compound  space group  experiment  theory  atomic volume [Å³ per atom]
Ba<sub>2</sub>PbB<sub>6</sub>O<sub>12</sub>  R-3c  -  r2SCAN  13.4
CaCu5-type YNi<sub>5</sub>  -  volume = 13.58 Å³/atom (diffraction)  r2SCAN  13.2